First-principles data

Task: estimate the r2SCAN+DMFT at 600 K with a U on the anions result for YIr<sub>2</sub>O<sub>6</sub> (P-31m, no. 162) (double counting: following, bands: r2scan, kelvin: 600, wavelength: 633) (remark: as a metal, which may be false).
Answer: PM-phase bandgap E<sub>g</sub> in the DMFT calculation of optical spectra 0.0 eV, reflectance at a wavelength of 633 nm from dynamical mean-field theory 6 %, DMFT-calculated linear absorption coefficient for 633 nm light 3.5 per μm, ∫σ<sub>DMFT</sub>(ω)dω/∫σ<sub>band</sub>(ω)dω for ħω below 0.5 eV 85 %, DMFT solar absorptance of a flat metal surface 82 % and visible light transmittance of a 10 nm metal film (DMFT) 94 %

Q: What does r2SCAN+DMFT at 600 K with a fixed double counting give for DyFe2B2 (Fddd) (double counting: fixed, bands: r2scan, kelvin: 600, wavelength: 5000) (remark: 4f levels left out)?
A: The PM-phase bandgap E<sub>g</sub> in the DMFT calculation of optical spectra is 0.0 eV, the reflectance at a wavelength of 5000 nm from dynamical mean-field theory is 81 %, the DMFT-calculated linear absorption coefficient for 5000 nm light is 24.1 per μm, the ∫σ<sub>DMFT</sub>(ω)dω/∫σ<sub>band</sub>(ω)dω for ħω below 0.5 eV is 100 %, the flat-surface solar absorptivity calculated by DMFT is 46.9 % and the visible light transmittance of a 10 nm metal film (DMFT) is 29 %.

Q: What does r2SCAN+DMFT at 600 K with no U on the anions give for InWO<sub>4</sub> (P2/c, no. 13) (double counting: following, bands: r2scan, kelvin: 600, wavelength: 633)?
A: The PM-phase bandgap E<sub>g</sub> in the DMFT calculation of optical spectra is 0.0 eV, the reflectance at a wavelength of 633 nm from dynamical mean-field theory is 10 %, the DMFT-calculated linear absorption coefficient for 633 nm light is 11.5 per μm, the ∫σ<sub>DMFT</sub>(ω)dω/∫σ<sub>band</sub>(ω)dω for ħω below 0.5 eV is 92 %, the DMFT solar absorptance of a flat metal surface is 68 % and the daylight transmittance at a film thickness of 10 nm from dynamical mean-field theory is 89.9 %.

Q: What does r2SCAN+DMFT at 600 K with a fixed double counting give for MnFeSi<sub>2</sub> (Fm-3m, no. 225)?
A: The PM-phase bandgap E<sub>g</sub> in the DMFT calculation of optical spectra is 0.0 eV and the reflectance at a wavelength of 5000 nm from dynamical mean-field theory is 95 %.

Task: estimate the r2SCAN+DMFT at 600 K with J = 1.15 eV and no U on the anions result for Ruddlesden-Popper Sr<sub>2</sub>FeO<sub>4</sub> (j: 1.15, double counting: following, bands: r2scan, kelvin: 600, wavelength: 633).
Answer: PM-phase bandgap E<sub>g</sub> in the DMFT calculation of optical spectra 0.0 eV, reflectance at a wavelength of 633 nm from dynamical mean-field theory 12 %, DMFT-calculated linear absorption coefficient for 633 nm light 6.8 per μm, ∫σ<sub>DMFT</sub>(ω)dω/∫σ<sub>band</sub>(ω)dω for ħω below 0.5 eV 45 %, DMFT solar absorptance of a flat metal surface 79 % and visible light transmittance of a 10 nm metal film (DMFT) 82.1 %

Task: estimate the r2SCAN+DMFT at 600 K with a fixed double counting result for MnGaAl (P4/nmm, no. 129) (double counting: fixed, bands: r2scan, kelvin: 600, wavelength: 5000).
Answer: PM-phase bandgap E<sub>g</sub> in the DMFT calculation of optical spectra 0.0 eV and reflectance at a wavelength of 5000 nm from dynamical mean-field theory 79 %

Q: What does r2SCAN+DMFT at 600 K with a fixed double counting give for Fe<sub>3</sub>Ni<sub>13</sub> (P4/mmm, no. 123) (double counting: fixed, bands: r2scan, kelvin: 600, wavelength: 5000)?
A: The PM-phase bandgap E<sub>g</sub> in the DMFT calculation of optical spectra is 0.0 eV, the reflectance at a wavelength of 5000 nm from dynamical mean-field theory is 88 %, the DMFT-calculated linear absorption coefficient for 5000 nm light is 37.7 per μm, the ∫σ<sub>DMFT</sub>(ω)dω/∫σ<sub>band</sub>(ω)dω for ħω below 0.5 eV is 62 %, the flat-surface solar absorptivity calculated by DMFT is 29.8 % and the visible light transmittance of a 10 nm metal film (DMFT) is 26 %.

Q: What does r2SCAN+DMFT at 600 K with a fixed double counting give for MnAu (P4/mmm, no. 123) (double counting: fixed, kelvin: 600, wavelength: 633)?
A: The PM-phase bandgap E<sub>g</sub> in the DMFT calculation of optical spectra is 0.0 eV, the reflectance at a wavelength of 633 nm from dynamical mean-field theory is 66 %, the DMFT-calculated linear absorption coefficient for 633 nm light is 84.2 per μm, the ∫σ<sub>DMFT</sub>(ω)dω/∫σ<sub>band</sub>(ω)dω for ħω below 0.5 eV is 67 %, the DMFT solar absorptance of a flat metal surface is 35 % and the visible light transmittance of a 10 nm metal film (DMFT) is 23 %.
Experiment gives MnAu (phase not stated) a band gap of 0 eV (metallic, no gap).

Task: estimate the r2SCAN+DMFT at 600 K with J = 1.2 eV and a fixed double counting result for L10 MnGa (j: 1.2, double counting: fixed, kelvin: 600, wavelength: 300).
Answer: PM-phase bandgap E<sub>g</sub> in the DMFT calculation of optical spectra 0.0 eV, reflectance at a wavelength of 300 nm from dynamical mean-field theory 54 %, DMFT-calculated linear absorption coefficient for 300 nm light 122.0 per μm, ∫σ<sub>DMFT</sub>(ω)dω/∫σ<sub>band</sub>(ω)dω for ħω below 0.5 eV 41 %, DMFT solar absorptance of a flat metal surface 41 % and visible light transmittance of a 10 nm metal film (DMFT) 19 %

Task: estimate the PBEsol+DMFT at 600 K with a fixed double counting result for awaruite (FeNi<sub>3</sub>) (double counting: fixed, bands: pbesol, kelvin: 600, wavelength: 5000).
Answer: PM-phase bandgap E<sub>g</sub> in the DMFT calculation of optical spectra 0.0 eV, reflectance at a wavelength of 5000 nm from dynamical mean-field theory 86 %, DMFT-calculated linear absorption coefficient for 5000 nm light 32.1 per μm, ∫σ<sub>DMFT</sub>(ω)dω/∫σ<sub>band</sub>(ω)dω for ħω below 0.5 eV 53 %, DMFT solar absorptance of a flat metal surface 30 % and visible light transmittance of a 10 nm metal film (DMFT) 26 %

Task: estimate the r2SCAN+DMFT at 600 K with a fixed double counting result for L12 Mn<sub>3</sub>Ge (Pm-3m, no. 221) (double counting: fixed, bands: r2scan, kelvin: 600, wavelength: 5000).
Answer: PM-phase bandgap E<sub>g</sub> in the DMFT calculation of optical spectra 0.0 eV, reflectance at a wavelength of 5000 nm from dynamical mean-field theory 80 %, DMFT-calculated linear absorption coefficient for 5000 nm light 22.9 per μm, ∫σ<sub>DMFT</sub>(ω)dω/∫σ<sub>band</sub>(ω)dω for ħω below 0.5 eV 40 %, flat-surface solar absorptivity calculated by DMFT 40.5 % and visible light transmittance of a 10 nm metal film (DMFT) 21 %
As measured, Mn3Ge (phase not stated) has a band gap of 0 eV (a metal, no gap).

Q: What does r2SCAN+DMFT at 600 K with a fixed double counting give for Mn<sub>2</sub>Fe<sub>5</sub>Al (P4/mmm, no. 123) (double counting: fixed, bands: r2scan, kelvin: 600, wavelength: 5000)?
A: The PM-phase bandgap E<sub>g</sub> in the DMFT calculation of optical spectra is 0.0 eV, the reflectance at a wavelength of 5000 nm from dynamical mean-field theory is 87 %, the DMFT-calculated linear absorption coefficient for 5000 nm light is 34.2 per μm, the ∫σ<sub>DMFT</sub>(ω)dω/∫σ<sub>band</sub>(ω)dω for ħω below 0.5 eV is 67 %, the flat-surface solar absorptivity calculated by DMFT is 30.1 % and the visible light transmittance of a 10 nm metal film (DMFT) is 18 %.

Task: estimate the r2SCAN+DMFT at 600 K with J = 1.2 eV, no U on the anions and a fixed double counting result for antiperovskite Fe3RhN (Pm-3m) (j: 1.2, double counting: fixed, bands: r2scan, kelvin: 600, wavelength: 5000).
Answer: PM-phase bandgap E<sub>g</sub> in the DMFT calculation of optical spectra 0.0 eV, reflectance at a wavelength of 5000 nm from dynamical mean-field theory 85 %, DMFT-calculated linear absorption coefficient for 5000 nm light 29.7 per μm, ∫σ<sub>DMFT</sub>(ω)dω/∫σ<sub>band</sub>(ω)dω for ħω below 0.5 eV 58 %, DMFT solar absorptance of a flat metal surface 35 % and visible light transmittance of a 10 nm metal film (DMFT) 28 %

Task: estimate the r2SCAN+DMFT at 600 K with no U on the anions result for hexagonal perovskite Ba<sub>3</sub>MgIr<sub>2</sub>O<sub>9</sub> (double counting: following, kelvin: 600, wavelength: 633).
Answer: PM-phase bandgap E<sub>g</sub> in the DMFT calculation of optical spectra 0.0 eV, ∫σ<sub>DMFT</sub>(ω)dω/∫σ<sub>band</sub>(ω)dω for ħω below 0.5 eV 91 %, DMFT solar absorptance of a flat metal surface 75 % and visible light transmittance of a 10 nm metal film (DMFT) 79 %

Task: estimate the r2SCAN+DMFT at 600 K with a fixed double counting result for Mn<sub>4</sub>Fe<sub>2</sub>Ga<sub>3</sub> (I4/mmm, no. 139) (double counting: fixed, bands: r2scan, kelvin: 600, wavelength: 5000).
Answer: PM-phase bandgap E<sub>g</sub> in the DMFT calculation of optical spectra 0.0 eV, reflectance at a wavelength of 5000 nm from dynamical mean-field theory 82 %, DMFT-calculated linear absorption coefficient for 5000 nm light 24.8 per μm, ∫σ<sub>DMFT</sub>(ω)dω/∫σ<sub>band</sub>(ω)dω for ħω below 0.5 eV 46 %, flat-surface solar absorptivity calculated by DMFT 41.6 % and visible light transmittance of a 10 nm metal film (DMFT) 23 %

Task: estimate the r2SCAN+DMFT at 600 K with no U on the anions result for perovskite CaMnO<sub>3</sub> (Pnma, no. 62) (double counting: following, kelvin: 600, wavelength: 248).
Answer: PM-phase bandgap E<sub>g</sub> in the DMFT calculation of optical spectra 1.3 eV
Measurements on CaMnO3 (Pnma) find a band gap of 1.55 eV (onset of optical conductivity).